DFT results

When WO2 [Fm-3m] is calculated with DFT (LDA), the cell volume per atom is 9.6 A^3/atom. Experiment gives WO2 (P21/c) a volume of 11.09 Å³/atom (diffraction). We ran DFT-r2SCAN on Ti [Fddd] and found that its cell volume per atom is 17.3 A^3/atom. As measured, Ti (P63/mmc) has a volume of 17.66 Å³/atom (diffraction). When CuAuCdSnTe4 [I-4] is calculated with DFT (LDA), the cell volume per atom is 29.7 A^3/atom. We ran MS1 on Cu4S3O [I-42m] (at 7.5 GPa) and found that its cell volume per atom is 14.7 A^3/atom. We ran HSE12s on MoNbTi3Ge3 [P4mm] and found that its cell volume per atom is 16.1 A^3/atom. We ran PET-MAD-S 1.6 (machine-learned potential) on orthorhombic Cu2GeSe3 and found that its cell volume per atom is 21.6 A^3/atom. In experiments on Cu2GeSe3 (Cc), the volume is 21.48 Å³/atom (293 K, diffraction). We ran PET-OMAD-S (machine-learned potential) on P2Se3 [P21/m] and found that its cell volume per atom is 21.3 A^3/atom. We ran DFT-PBEsol on ordered K0.5Rb0.5BiS2 [C2] and found that its cell volume per atom is 30.5 A^3/atom. We ran DFT-PBEsol on AuZr2Hf [P4/mmm] and found that its cell volume per atom is 20.6 A^3/atom. When Ca3SiO [Imma] (under uniaxial strain of -1.2% in the [010] direction) is calculated with DFT-PBEsol, the cell volume per atom is 20.1 A^3/atom. In experiments on unstrained Ca3SiO (Pnma), the volume is 20.98 Å³/atom (diffraction). When atokite (SnPd3) is calculated with DFT-r2SCAN, the cell volume per atom is 16.1 A^3/atom. Measurements on SnPd3 (Pm-3m) find a volume of 15.71 Å³/atom (diffraction). When CoCuAl2 [Imm2] is calculated with GAM (remark: doubtful: it relaxed to a cell whose proportions differ from the given one's by over 8%), the cell volume per atom is 12.5 A^3/atom. We ran DFT-r2SCAN on Sr4GeS5 [I4] (under 2 GPa pressure) and found that its cell volume per atom is 25.6 A^3/atom. We ran DFT-PBEsol on ordered Ba0.5Sr0.5MgGe [P4mm] and found that its cell volume per atom is 26.8 A^3/atom. When W4S7Se [Cm] is calculated with rVV10, the cell volume per atom is 19.0 A^3/atom. When Al3Cu2La [P6/mmm] is calculated with DFT-HSE06, the cell volume per atom is 17.8 A^3/atom. We ran PBE0 on PbCs2F6 [P-3m1] and found that its cell volume per atom is 20.8 A^3/atom. We ran DFT-r2SCAN on Ba2MnZn2As2O2 [I4/mmm] (+0.5% biaxial strain in the (001) plane) and found that its cell volume per atom is 19.4 A^3/atom. When SiGe5 [P-4m2] is calculated with DFT-r2SCAN, the cell volume per atom is 22.3 A^3/atom. We ran DFT-HSE06 on WSr2O5 [C2/c] ((001) plane strained biaxially by +1.2%) and found that its cell volume per atom is 15.0 A^3/atom. When BaO [P63/mmc] (under 6 GPa pressure) is calculated with DFT-r2SCAN, the cell volume per atom is 22.9 A^3/atom. We ran PET-MAD-S 1.6 (machine-learned potential) on LaNaTe2 [R3m] and found that its cell volume per atom is 35.7 A^3/atom. When ordered Sr0.5Ca0.5Mg [C2/m] is calculated with DFT-r2SCAN, the cell volume per atom is 34.2 A^3/atom. When In2AuPd2 [P3m1] is calculated with WC, the cell volume per atom is 19.0 A^3/atom.